DFT results

| compound | space group | case | method | remark | result | experiment |
|---|---|---|---|---|---|---|
| rhombohedral Zn3Mg2STe4 | R3m | - | DFT-r2SCAN | - | unit-cell edge length a 4.310 angstrom; cell parameter along the c axis 52.83 angstrom; mass density 4.615 g/cm^3; mean NN distance 2.597 angstrom | - |
| Hf2WAg | P4/mmm | - | DFT-HSE06 | - | ΔHf 0.0 eV per atom | - |
| rhombohedral Pb2Ge2STe3 | R3m | +2.4% biaxial strain in the (0001) plane | DFT-PBEsol | without LO-TO splitting | highest-frequency Γ mode without LO–TO splitting 188 cm^-1 | - |
| cubic ZnAgRhY | F-43m | - | r²SCAN+D3(BJ) | - | ΔHf -0.4 eV per atom | - |
| Ta3WCo2 | Fmm2 | - | DFT (LDA) | - | ΔHf -0.2 eV per atom | - |
| Hf2GaN | P63/mmc | - | DFT-HSE06 | - | N(E) within ~0.2 eV of EF 0.265 states/eV per atom; Hill-averaged shear modulus GH 116.2 GPa; VRH Young's modulus 284.3 GPa; elastic stiffness c11 326.4 GPa; elastic stiffness c12 86.97 GPa; elastic stiffness c13 106.3 GPa | - |
| hexagonal Zr2Se | P63/mmc | - | MS-PBEl | - | N(E) within ~0.2 eV of EF 0.534 states/eV per atom | - |
| monoclinic Al6AsP2Sb3 | C2/m | - | PET-OMAD-S (machine-learned potential) | - | Hill-averaged shear modulus GH 34.15 GPa; VRH Young's modulus 88.99 GPa; VRH Poisson's ratio 0.303; vL (polycrystal) 5.071 km s⁻¹; aggregate shear-wave velocity VS 2.696 km s⁻¹; θD^el 332.9 K | - |
| rhombohedral aluminum carbide | - | - | DFT-PBEsol | without LO-TO splitting | highest-frequency Γ mode without LO–TO splitting 860 cm^-1 | highest zone-centre phonon 864.4 cm⁻¹ (powder, Raman) |
| Mg2Pb3S5 | R-3m | +2% uniaxial strain along [1-100], other dimensions held | MACE-MPA-0 (machine-learned potential) | without LO-TO splitting | highest-frequency Γ mode without LO–TO splitting 322 cm^-1 | - |
| orthorhombic IrTa | Cmmm | on the lattice of VIr | DFT-HSE06 | - | N(E) within ~0.2 eV of EF 0.415 states/eV per atom; average Fermi velocity 4.550 10⁵ m/s | - |
| monoclinic In3Hg3As2PSe3 | Cm | +4.5% biaxial strain in the (010) plane | DFT-PBEsol | - | volume per atom 29 A^3/atom | - |
| monoclinic GaTlCdSe2Te2 | C2 | on the lattice of CdInGaSe2Te2 | DFT-PBEsol | - | calculated direct gap Eg,dir 0.415 eV | - |
| tetragonal BiAgOSe | P4/nmm | +3% biaxial strain in the (110) plane | DFT-PBEsol | - | volume per atom 19 A^3/atom | - |
| orthorhombic MnTiTa | Imma | - | HSE12 | doubtful: it relaxed to a cell whose proportions differ from the given one's by over 8% | calculated energy band gap 0.0 eV | - |
| chalcopyrite copper gallium diselenide | I-42d | -0.8% uniaxial strain along [100] | DFT-r2SCAN | - | volume per atom 22 A^3/atom | unstrained CuGaSe2 (I-42d): volume 21.76 Å³/atom (293 K, diffraction) |
| SnTi2Se6 | R-3 | - | r²SCAN+D3(BJ) | - | ΔHf -0.9 eV per atom | - |
| HgZnSSe | P3m1 | +2% biaxial strain in the (0001) plane | DFT-PBEsol | - | lowest q = 0 optical phonon frequency ν_opt (minus sign if imaginary) 33.54 cm^-1; direction-averaged lattice contribution to the thermal conductivity at room temperature 1.354 W/m-K; lattice contribution to the thermal conductivity normal to the c axis at room temperature 1.484 W/m-K; c-axis lattice thermal conductivity at room temperature 1.094 W/m-K; mean phonon thermal conductivity κph at room temperature, excluding phonon-isotope scattering 1.363 W/m-K | - |
| In5GaS8 | I-4 | - | DFT-PBEsol | - | volume per atom 23 A^3/atom | - |
| trigonal GeSi2C3 | P3m1 | - | HISS | - | calculated energy band gap 2.9 eV | - |
| tetragonal Ga2Sr3O6 | I4/mmm | - | mBJ | - | hole eff. mass (directional harmonic avg.) 1.276 m_e | - |
| tetragonal BiScS | P4/nmm | - | vdW-DF3-opt2 | - | volume per atom 23 A^3/atom | - |
| CaGa2TiO6 | R3 | - | r²SCAN+D3(BJ)-ATM | doubtful | conduction-band effective mass 3.30 m_e | - |
| monoclinic InY2SbTe6 | Cm | on the lattice of Bi2InSbTe6 | HSE06+D3(BJ) | - | calculated energy band gap 0.8 eV | - |
| hexagonal MgSrNI | P-6m2 | - | PET-OMat-S (machine-learned potential) | - | volume per atom 22 A^3/atom | - |
| cubic PdLiP | F-43m | - | HSE12s | - | lowest q = 0 optical phonon frequency ν_opt (minus sign if imaginary) 214.6 cm^-1 | - |
| monoclinic SnHfSe4 | P2/m | - | r²SCAN+D3(BJ) | - | volume per atom 26 A^3/atom | - |
| monoclinic SnPd5 | C2 | - | DFT-HSE06 | without LO-TO splitting | highest-frequency Γ mode without LO–TO splitting 202 cm^-1 | - |
| orthorhombic NiPtMo2 | Pmm2 | - | DFT-HSE06 | - | N(E) within ~0.2 eV of EF 0.514 states/eV per atom; average Fermi velocity 4.886 10⁵ m/s; Hill-averaged shear modulus GH 123.5 GPa; VRH Young's modulus 323.9 GPa; VRH Poisson's ratio 0.311; vL (polycrystal) 5.826 km s⁻¹ | - |
| cubic GaOsNbMg | F-43m | - | PBEsol+DMFT | - | calculated energy band gap 0.4 eV | - |
| orthorhombic RbCsTe2 | Pmc21 | +2% biaxial strain in the (001) plane | DFT-HSE06 | - | longest Rb bond length in the first coordination shell 4.502 angstrom | - |
| rhombohedral SnIn2SrO6 | R3 | - | DFT-PBEsol | - | lowest q = 0 optical phonon frequency ν_opt (minus sign if imaginary) 114.5 cm^-1; direction-averaged optical dielectric constant 4.637; static refractive index n(0) averaged over directions 2.153; birefringence n∥ − n⊥ relative to the optic axis -0.051 | - |